Crystal	Space group	Theory	Volume per atom [Å3/atom]	experiment
Li<sub>2</sub>TlInF<sub>6</sub>	R-3, rhombohedral	r²SCAN	15	-
Cs3ThF7	Cm	r²SCAN	25	-
Y<sub>2</sub>NiPtSi<sub>4</sub>	Amm2, orthorhombic	r²SCAN	17	-
Ba<sub>3</sub>Ca<sub>2</sub>Sb<sub>4</sub>	C2/m, monoclinic	r²SCAN+rVV10	38	-
Fe<sub>2</sub>In<sub>2</sub>O<sub>7</sub>	Fd-3m, cubic	r²SCAN+U	11	-
TiTaCo2Ir2Zn2	P-4m2	r²SCAN	14	-
Ba<sub>2</sub>GaIrO<sub>6</sub>	Fm-3m, cubic	r²SCAN	13	-
Sr<sub>2</sub>IrPdN	P4/mmm, tetragonal	r²SCAN	22	-
Tl<sub>3</sub>HCl<sub>4</sub>	Pmn2<sub>1</sub>, orthorhombic	r²SCAN+rVV10	27	-
Rb2Na3IO6	C2/m	r²SCAN	15	-
ZrNiRuGa	F-43m, cubic	r²SCAN	15	-
LaSbS<sub>3</sub>	P2<sub>1</sub>/c, monoclinic	r²SCAN+rVV10	26	-
GaAlSe2	I4/mcm	r²SCAN	24	-
CsGa<sub>2</sub>P<sub>5</sub>O<sub>16</sub>	Pc, monoclinic	r²SCAN	14	volume = 13.57 Å³/atom (diffraction)
IrPt<sub>4</sub>	R-3m, rhombohedral	r²SCAN	15	-
LaYBi	P4/nmm, tetragonal	r²SCAN+rVV10	32	-